{"compound": "HfPdSi", "space_group": "Pnma", "method": "r²SCAN+rVV10", "softest optical mode frequency at q = 0 (negative if unstable) [cm-1]": 100.2}
{"compound": "TaS2", "system": "sheet", "method": "MS2", "electron work function [eV]": 6.05}
{"compound": "ZnSnPBi", "space_group": "Pmm2", "method": "r2SCAN", "formation energy from the elements [eV/atom]": -0.01}
{"compound": "1T-titanium diselenide", "space_group": "P3̄m1", "system": "biaxial ε_∥ = +0.5%, (0001) plane", "method": "PBE+D3(BJ)", "remark": "without LO-TO splitting", "ω_max(Γ) [cm-1]": 309}
{"compound": "HfZrGe₂O₈", "space_group": "I4̄", "method": "PBEsol", "remark": "doubtful", "directional harmonic mean hole mass ⟨1/m_h*⟩⁻¹ [m₀]": 1.394}
{"compound": "BaCdAsF", "space_group": "P4/nmm", "system": "uniaxially strained by +3% along [001]", "method": "PBEsol", "remark": "doubtful", "mean electronic dielectric constant ε_∞": 8.582, "mean long-wavelength refractive index": 2.929}
{"compound": "Al₂BN₃", "system": "nanosheet, strained +2% along both in-plane axes", "method": "PBE", "remark": "without LO-TO splitting", "ω_max(Γ) [cm-1]": 1024}
{"compound": "B3 magnesium sulfide", "system": "uniaxially strained by +0.75% along [111]", "method": "r2SCAN", "E_strain [meV atom⁻¹]": 0.272, "uniaxial stress (+ tensile, − compressive) [GPa]": 0.617}
{"compound": "Ta₃CN₂", "space_group": "R32", "method": "LDA", "remark": "doubtful", "formation energy from the elements [eV/atom]": -1.16}
{"compound": "Pb₂Se₂VO₈Cl", "space_group": "P2₁", "system": "at p = 2 GPa", "method": "LDA", "electron effective mass [m₀]": 2.00}
{"compound": "Zn₂SSe", "space_group": "P3m1", "method": "PBE", "computed minimum direct energy gap [eV]": 1.384}
{"compound": "Sr₂TiNbO₆", "space_group": "P4/mmm", "system": "biaxial ε_∥ = -1%, (001) plane", "method": "r2SCAN", "density of states N(E) averaged over approximately E_F ± 0.2 eV [states/eV per atom]": 0.198}
{"compound": "W₂TaGeSi₅", "space_group": "Cm", "method": "MACE-MPA-0 (machine-learned potential)", "softest optical mode frequency at q = 0 (negative if unstable) [cm-1]": 112.4}
{"compound": "Nb6GaSn", "space_group": "Pm-3", "method": "PBE", "formation energy from the elements [eV/atom]": -0.16}
{"compound": "GaAl3N4", "space_group": "Cm", "system": "+0.5% biaxial strain in the (001) plane", "method": "PBE+D3", "directional harmonic mean hole mass ⟨1/m_h*⟩⁻¹ [m₀]": 0.731, "E_strain [meV atom⁻¹]": 0.604, "⟨σ_∥⟩ (tension positive) [GPa]": 1.832}
{"compound": "hcp nickel", "method": "PBEsol", "remark": "doubtful: it includes the strain energy of another functional's geometry", "E − E_fcc [meV atom⁻¹]": 27.70}
{"compound": "Sc₂LuAlO₆", "space_group": "R3", "method": "PBE", "bulk elastic modulus [GPa]": 177}
{"compound": "zinc-blende InAs", "space_group": "F-43m", "lab value": "volume 27.79 Å³/atom (diffraction)", "method": "PET-OMat-S (machine-learned potential)", "average volume per atom [Å³ per atom]": 29.7}
{"compound": "gold monoselenide", "space_group": "P6₃mc", "method": "PBE+D4", "density of states N(E) averaged over approximately E_F ± 0.2 eV [states/eV per atom]": 0.713, "energy per atom referenced to form 1 in space group C2/m [meV atom⁻¹]": 227.9}
{"compound": "strontium plumbate", "space_group": "Pm3̄m", "lab value": "SrPbO3 (Pnma): band gap 1.76 eV (optical)", "method": "HSE06", "computed band gap [eV]": 0.00}
{"compound": "rock-salt AgCl", "space_group": "Fm-3m", "lab value": "volume 21.33 Å³/atom (diffraction)", "method": "PBE+D3(BJ)", "average volume per atom [Å³ per atom]": 21.1}
{"compound": "TiSnS4", "space_group": "P3m1", "system": "+2% biaxial strain in the (0001) plane, other dimensions held", "method": "PBE+D3(BJ)", "mean NN distance [Å]": 2.516, "shortest bond length from Sn to its first coordination sphere [Å]": 2.564, "distance from Sn to its farthest first-shell neighbor [Å]": 2.566}
{"compound": "Sr₂HfSnO₆", "space_group": "P4/m", "system": "biaxial ε_∥ = +1%, (001) plane", "method": "PBEsol", "strain perpendicular to the (001) plane [%]": -0.556}
{"compound": "WMoSe₄", "space_group": "P6̄m2", "system": "biaxial ε_∥ = +4.5%, (0001) plane", "method": "PET-OMat-S+D3(BJ) (machine-learned potential)", "remark": "without LO-TO splitting", "ω_max(Γ) [cm-1]": 330}